- KBiO2 (space group R-3m), under 5 GPa: DFT (PBEsol) volume per atom 16.2 Å3/atom; vs experiment: KBiO2 (C2/c) at ambient pressure: volume = 18.92 Å³/atom (diffraction)